crystal, symmetry, system, observed, theory, remark, atomic volume [A^3/atom]
cubic Ni, "Im-3m, no. 229", -, Ni (Fm-3m): volume = 10.94 Å³/atom (diffraction), GGA-PBEsol, -, 10.5
CaFe7O12, Im-3, -, -, GGA-PBEsol, not the ground state, 9.0
CuAu-ordered InGaSb2, P-4m2, -, -, DFT-LDA, -, 30.7
monoclinic Hg5S3Se2, "Cm, no. 8", -, -, r2SCAN meta-GGA, -, 27.5
tetragonal Pb2SnZnTe4, "P4/mmm, no. 123", -, -, PET-OMat-S (machine-learned potential), -, 32.4
orthorhombic Ba2IrCuCd4, "Amm2, no. 38", -, -, r2SCAN meta-GGA, -, 25.9
NiAs-type NbS, -, -1.5% strain applied along the [11-20] axis, unstrained NbS (P63/mmc): volume = 15.42 Å³/atom (diffraction), MACE-MPA-0 (machine-learned potential), -, 15.7
tetragonal RbKCdO2, "I4mm, no. 107", ε_biax = +3% in the (001) plane, -, revTPSS, -, 24.7
TaB2, R-3m, -, TaB2 (P6/mmm): volume = 8.93 Å³/atom (diffraction), GGA-PBEsol, -, 9.7
Sr2NiTaO6, Fm-3m, spins alternating (001) planes, -, r2SCAN meta-GGA, -, 12.1
monoclinic Al3GaO4, "C2, no. 5", ε_biax = -2% in the (001) plane, -, r2SCAN meta-GGA, -, 12.3
body-centered tetragonal In, -, +2% strain applied along the [001] axis, unstrained In (I4/mmm): volume = 26.14 Å³/atom (diffraction), PBEsol+D3, -, 24.7
orthorhombic TiSiC2, "Pmc2_1, no. 26", -, -, r2SCAN50, -, 11.1
VC, P-6m2, -, VC (Fm-3m): volume = 9.14 Å³/atom (diffraction), WC, -, 9.1
rhombohedral Nb2Fe3Co, "R-3m, no. 166", -, -, MACE-MPA-0 (machine-learned potential), -, 13.2
tetragonal Hg2ZnSTe2, "I-4m2, no. 119", -, -, GGA-PBEsol, -, 29.2